Calculations on monazite-type strontium selenate with LAK yield a cell length a of 6.898 angstrom, a b-axis lattice constant of 7.376 angstrom, a c-axis length of 8.690 angstrom and a crystallographic angle β of 127.14 °. When it is measured, b = 7.34 Å (single crystal, single-crystal X-ray diffraction, on the paper's own axes).